DFT results

r²SCAN predicts that hexagonal KH (potassium hydride) in P6₃/mmc has a volume of 23 Å^3/atom. Measurements on KH (Fm-3m) find a volume of 23.15 Å³/atom (diffraction).